Computed values

formula; symmetry; case; functional; result; measured
Na2PtO2; Immm; -1.2% biaxial strain in the (001) plane; LDA; lowest optical-branch frequency at the BZ center (negative for an imaginary mode) 140.3 1/cm; -
MgS; F-43m; -; PBE; volume 24 Å^3/atom; MgS (Fm-3m): volume = 17.61 Å³/atom (diffraction)
In2Ga2AlSb5; No. 44; -; PBE; formation enthalpy -0.1 eV per atom; -
MnBi2Se4; -; ultrathin sheet; LDA; largest local spin magnetic moment μ_spin 4.082 μ_B; -